With r²SCAN, we obtain for Mo2IrRh (P4/mmm) (+0.8% biaxial strain in the (001) plane) a lattice constant a of 3.908 Å, a lattice constant c of 3.866 Å, a density of 13.70 g/cm³, a mean distance to the nearest neighbour of 2.748 Å, a shortest distance from Mo to its first shell of neighbours of 2.748 Å and a longest distance from Mo to its first shell of neighbours of 2.763 Å. Calculations on ScGe2TaO6 (Amm2, No. 38) with GGA-PBEsol yield a bulk modulus of 110 GPa. Calculations on Ir5Ni (P4/mmm, No. 123) ((110) in-plane biaxial strain of -1%) with SevenNet-0 (machine-learned potential) yield a volume of 14 Å³/atom. Calculations on SrLaAuGa (F-43m, No. 216) (at the lattice parameters of CaLaAuGa) with HSE yield a lowest optical phonon at the zone centre (negative if imaginary) of 63.57 cm⁻¹. Calculations on LaZnSi (P63/mmc, No. 194) with PET-OMat-S (machine-learned potential) yield an elastic constant C44 of 59.54 GPa, a Poisson's ratio (Hill average) of 0.205, a longitudinal speed of sound in a polycrystal of 5.071 km/s, a transverse speed of sound in a polycrystal of 3.090 km/s and an elastic Debye temperature of 359.3 K. Calculations on HfZrRu2P2 (P-4m2, No. 115) with PET-OMAD-S (machine-learned potential) yield a volume of 17 Å³/atom. With GGA-PBEsol, we obtain for rutile NbO2 a volume of 12 Å³/atom. In the lab, NbO2 (I41/a) shows a volume of 11.69 Å³/atom (diffraction). Calculations on AuCu5Sn2 (I4/mmm, No. 139) (at the lattice parameters of AuCu5Ga2) with HSE yield a calculated band gap of 0.0 eV. Calculations on SrThCl6 (R-3, No. 148) with r²SCAN yield a lowest optical phonon at the zone centre (negative if imaginary) of 52.01 cm⁻¹, a mean electronic relative permittivity of 2.763, a long-wavelength refractive index (mean over directions) of 1.662 and a birefringence (extraordinary less ordinary index) of 0.008. With GGA-PBEsol, we obtain for CsNaCdTe2 (I-4m2, No. 119) (remark: doubtful) a mean electronic relative permittivity of 6.296 and a long-wavelength refractive index (mean over directions) of 2.509. With TPSS, we obtain for Mo6ZnSi (Pm-3, No. 200) a volume of 15 Å³/atom. With PBEsol+DMFT, we obtain for Ni3In (Pm-3m, No. 221) (+1% strain applied along the [110] axis) a largest lasting moment of a d shell in the paramagnet of 0.207 μB, a largest instantaneous moment of a d shell of 1.002 μB and a mass enhancement of the quasiparticles of 1.910. Calculations on Ag3LiS2 (R-3m, No. 166) with LDA (remark: doubtful: it relaxed to a cell whose proportions differ from the given one's by over 8%) yield a volume of 21 Å³/atom. With rVV10, we obtain for Zr2Ti2Se7S (Cm, No. 8) a formation energy of -1.2 eV/atom. With HSE, we obtain for Na2SrGeBr6 (R3, No. 146) (at the lattice parameters of Na2SrSnBr6) a calculated smallest direct gap of 4.533 eV. With HSE, we obtain for Na2HgTe2 (I4/mmm, No. 139) (remark: doubtful) a hole mass (harmonic mean over directions) of 0.750 m_e. With r²SCAN50, we obtain for As4Se5 (P21/m, No. 11) (pressure: 1.5 GPa) a calculated band gap of 3.8 eV. With GGA-PBEsol, we obtain for Mg3Nb2O8 (R-3m, No. 166) a shear modulus (Hill average) of 56.14 GPa, a Young's modulus (Hill average) of 144.9 GPa, an elastic constant C11 of 190.1 GPa, an elastic constant C12 of 70.01 GPa and an elastic constant C13 of 75.92 GPa. Calculations on V3MoW (Cmcm) with r²SCAN yield a volume of 14 Å³/atom. Calculations on BaSr3Zn2 (P4mm) with r²SCAN yield a volume of 39 Å³/atom. With GGA-PBEsol, we obtain for Ca6S5Se (C2/m) a bulk modulus of 60 GPa. Calculations on Mn3Rh (Pm-3m, No. 221) with HSE (remark: doubtful: a missing or small moment may come from starting with too little spin, or none) yield a volume of 11 Å³/atom. With HSE, we obtain for Li2AlRhO4 (P2/m) a lattice constant a of 5.033 Å, a lattice constant b of 2.893 Å, a lattice constant c of 5.056 Å, a density of 4.973 g/cm³, a mean distance to the nearest neighbour of 1.981 Å and a β of the conventional cell of 109.5 °. With vdW-DF3-opt1, we obtain for K2HSBr (P21/m, No. 11) a volume of 27 Å³/atom.